HSE06 predicts that V<sub>2</sub>CO (P6<sub>3</sub>/mmc) has a volume of 9 Å³ per atom.

SCAN predicts that MgZnSSe (P6<sub>3</sub>mc) has a volume of 23 Å³ per atom.

rev-vdW-DF2 predicts that 1T-TiS<sub>2</sub> (+2% uniaxial strain along [0001]) has a volume of 19 Å³ per atom. In experiments on unstrained TiS2 (P-3m1), the volume is 18.96 Å³/atom (diffraction).

r²SCAN predicts that ordered Hf<sub>0.75</sub>Ti<sub>0.25</sub>Fe<sub>2</sub> (R3m) (-1.5% biaxial strain in the (10-10) plane) (remark: doubtful) has a volume of 14 Å³ per atom.

PET-OMat-S (machine-learned potential) gives NiIrGe2 (P21/c) (-0.75% biaxial strain in the (001) plane) a volume of 15 Å³ per atom.

MACE-MPA-0 (machine-learned potential) predicts that LaAu<sub>2</sub>Zn<sub>2</sub> (I4/mmm) has a volume of 21 Å³ per atom.

PBEsol predicts that InAl<sub>3</sub>BP<sub>5</sub> (R3m) has a volume of 20 Å³ per atom.

SevenNet-l3i5 (machine-learned potential) predicts that Y<sub>2</sub>NiGe<sub>6</sub> (Amm2) has a volume of 20 Å³ per atom.

HSE06+D3 predicts that C<sub>12</sub>H<sub>6</sub>N<sub>2</sub>O<sub>2</sub>S (P2<sub>1</sub>/c) (at 2 GPa) has a volume of 10 Å³ per atom. When C12H6N2O2S (P21/c) at ambient pressure is measured, the volume is 10.99 Å³/atom (120 K, diffraction).

r²SCAN predicts that NiAgCu<sub>6</sub> (P2/m) (at 5 GPa) has a volume of 12 Å³ per atom.

PBEsol gives CuAg<sub>6</sub>Sb<sub>2</sub> (P-62m) a volume of 19 Å³ per atom.

r²SCAN predicts that H-type La2Si2O7 (P-1) (-0.8% uniaxial strain along [010]) has a volume of 13 Å³ per atom. Experimentally, unstrained La2Si2O7 (P-1) has a volume of 13.17 Å³/atom (diffraction).

MACE-MPA-0+D3(BJ) (machine-learned potential) predicts that C<sub>4</sub>H<sub>4</sub>N<sub>8</sub>O<sub>2</sub> (P2<sub>1</sub>/c) (-1.2% uniaxial strain along [001]) has a volume of 11 Å³ per atom. Experimentally, unstrained C4H4N8O2 (P21/c) has a volume of 10.03 Å³/atom (153 K, diffraction).

PBEsol gives Mn<sub>3</sub>Co<sub>4</sub>Ge (Fmmm) (remark: doubtful: it relaxed to a cell whose proportions differ from the given one's by over 8%) a volume of 11 Å³ per atom.

BEEF-vdW gives NaZnP (P-6m2) a volume of 21 Å³ per atom.

rev-vdW-DF2 gives In<sub>2</sub>B<sub>3</sub>N<sub>4</sub>As (Imm2) (+4.5% biaxial strain in the (001) plane) a volume of 12 Å³ per atom.